| formula | symmetry | method | remark | result | experimental value |
|---|---|---|---|---|---|
| Li2Co2(SO4)3 | I-4 | r2SCAN+U | - | largest atomic moment 2.53 μB; magnetisation 0.00 T; lead of parallel spins over the best other order -1 meV per magnetic atom | - |
| trigonal CrNaCs2Br6 | P-3m1, trigonal | r2SCAN+rVV10 | - | largest atomic moment 2.87 μB; magnetisation 0.00 T; lead of parallel spins over the best other order -2 meV per magnetic atom | - |
| tetragonal perovskite VPbO3 | - | DFT (r2SCAN) | - | largest atomic moment 0.69 μB; magnetisation 0.00 T; lead of parallel spins over the best other order -19 meV per magnetic atom | - |
| trigonal Cu3GdS3 | P-31m, trigonal | DFT-PBE | - | largest atomic moment 6.84 μB; magnetisation 0.00 T; lead of parallel spins over the best other order -7 meV per magnetic atom | - |
| monoclinic Cr5RbS8 | C2/m, monoclinic | DFT (r2SCAN) | - | largest atomic moment 2.73 μB; magnetisation 0.00 T; lead of parallel spins over the best other order -12 meV per magnetic atom | - |
| CrBS3 | R-3c | DFT-PBE | - | largest atomic moment 2.46 μB; magnetisation 0.00 T; lead of parallel spins over the best other order -63 meV per magnetic atom | - |
| trigonal Ni2YCeP2 | P-3m1, trigonal | DFT (r2SCAN) | - | largest atomic moment 0.67 μB; magnetisation 0.10 T; size of the spin polarisation at Fermi level 15 %; lead of parallel spins over the best other order 5 meV per magnetic atom | - |
| Rb2OsO4 | Amm2 | DFT (r2SCAN) | - | largest atomic moment 0.67 μB; magnetisation 0.00 T; lead of parallel spins over the best other order -61 meV per magnetic atom | - |
| LiTiF4 | I41/a | DFT (r2SCAN) | - | largest atomic moment 0.77 μB; magnetisation 0.20 T; lead of parallel spins over the best other order 2 meV per magnetic atom | - |
| orthorhombic Co2FeB3 | Pnma, orthorhombic | DFT (r2SCAN) | the magnetic order is undecided | largest atomic moment 1.56 μB; magnetisation 0.31 T; size of the spin polarisation at Fermi level 46 %; lead of parallel spins over the best other order 2 meV per magnetic atom | - |
| rhombohedral GaZnRh4Co2 | R-3m, rhombohedral | DFT-PBE | - | largest atomic moment 2.11 μB; magnetisation 0.72 T; size of the spin polarisation at Fermi level 84 %; lead of parallel spins over the best other order 34 meV per magnetic atom | - |
| hexagonal TlLa3Ge | P6_3/mmc, hexagonal | DFT (r2SCAN) | - | largest atomic moment 0.06 μB; magnetisation 0.00 T; size of the spin polarisation at Fermi level 0.0 % | - |
| rhombohedral Mo3Li3O8 | R3m, rhombohedral | DFT (r2SCAN) | - | largest atomic moment 0.23 μB; magnetisation 0.00 T | - |
| tetragonal VNiTl2F6 | I4/mmm, tetragonal | DFT-PBE | - | largest atomic moment 1.82 μB; magnetisation 0.00 T; size of the spin polarisation at Fermi level 0.0 %; lead of parallel spins over the best other order -2 meV per magnetic atom | - |
| tetragonal Ni2Rb2Cs5F11 | I4mm, tetragonal | DFT (r2SCAN) | - | largest atomic moment 1.69 μB; magnetisation 0.00 T; lead of parallel spins over the best other order -75 meV per magnetic atom | - |
| monoclinic OsCrLaNaO6 | P2_1, monoclinic | r2SCAN+U | - | largest atomic moment 2.20 μB; magnetisation 0.00 T; lead of parallel spins over the best other order -183 meV per magnetic atom | - |
| rhombohedral MoMnCa2O6 | R-3, rhombohedral | r2SCAN+U | - | largest atomic moment 4.00 μB; magnetisation 0.30 T; lead of parallel spins over the best other order -30 meV per magnetic atom | - |
| tetragonal GeReF8 | P4/mmm, tetragonal | DFT (r2SCAN) | - | largest atomic moment 1.30 μB; magnetisation 0.00 T; lead of parallel spins over the best other order -207 meV per magnetic atom | - |
| cubic VPdRbF6 | F-43m, cubic | r2SCAN+U | - | largest atomic moment 1.59 μB; magnetisation 0.33 T; lead of parallel spins over the best other order 5 meV per magnetic atom | - |
| orthorhombic MoPO4 | Pnma, orthorhombic | r2SCAN+U | - | largest atomic moment 1.74 μB; magnetisation 0.00 T; lead of parallel spins over the best other order -24 meV per magnetic atom | - |
| RbTiSe2 | C2/c | DFT (r2SCAN) | the magnetic order is undecided | largest atomic moment 0.79 μB; magnetisation 0.09 T; lead of parallel spins over the best other order -0.2 meV per magnetic atom | - |
| orthorhombic sodium manganese dioxide | Cmc2_1, orthorhombic | r2SCAN+U+rVV10 | - | largest atomic moment 3.31 μB; magnetisation 0.00 T; lead of parallel spins over the best other order -51 meV per magnetic atom | NaMnO2 (C2/m): ordered moment = 2.92 μB (for Mn) |
| Y4RhSi3 | C2/m | DFT (r2SCAN) | - | largest atomic moment 0.19 μB; magnetisation 0.05 T; size of the spin polarisation at Fermi level 22 %; lead of parallel spins over the best other order 7 meV per magnetic atom | - |
| triclinic Mo3Ni2K8O16 | P1, triclinic | r2SCAN+U | the magnetic order is undecided | largest atomic moment 0.84 μB | - |
| Mn2RuO6 | P42/mnm | DFT (r2SCAN) | - | largest atomic moment 2.50 μB; magnetisation 0.54 T | - |
| rhombohedral copper(III) fluoride | R-3c, rhombohedral | DFT (r2SCAN) | - | largest atomic moment 1.13 μB; magnetisation 0.00 T; lead of parallel spins over the best other order -156.4 meV per magnetic atom | - |
| rhombohedral MoFe4Ba3O12 | R3, rhombohedral | r2SCAN+U | - | largest atomic moment 3.72 μB; magnetisation 0.00 T; lead of parallel spins over the best other order -312 meV per magnetic atom | - |
| orthorhombic PdAgF3 | Imma, orthorhombic | DFT (r2SCAN) | - | largest atomic moment 1.29 μB; magnetisation 0.00 T; lead of parallel spins over the best other order -193 meV per magnetic atom | - |
| CrVO4-type VPO4 | Cmcm | DFT-PBE | - | largest atomic moment 1.46 μB; magnetisation 0.00 T; lead of parallel spins over the best other order -46 meV per magnetic atom | ordered moment = 0.8 μB (for V, 2 K, neutron powder diffraction) |
| monoclinic RuLuO4 | C2/c, monoclinic | DFT (r2SCAN) | - | largest atomic moment 1.39 μB; magnetisation 0.00 T; lead of parallel spins over the best other order -50 meV per magnetic atom | - |
| monoclinic V2Rb7I5Br6 | C2/m, monoclinic | r2SCAN+U | - | largest atomic moment 2.49 μB; magnetisation 0.00 T; lead of parallel spins over the best other order -152 meV per magnetic atom | - |
| monoclinic CuLi2CsF5 | C2/c, monoclinic | DFT (r2SCAN) | the magnetic order is undecided | largest atomic moment 0.76 μB; magnetisation 0.08 T; lead of parallel spins over the best other order 0.0 meV per magnetic atom | - |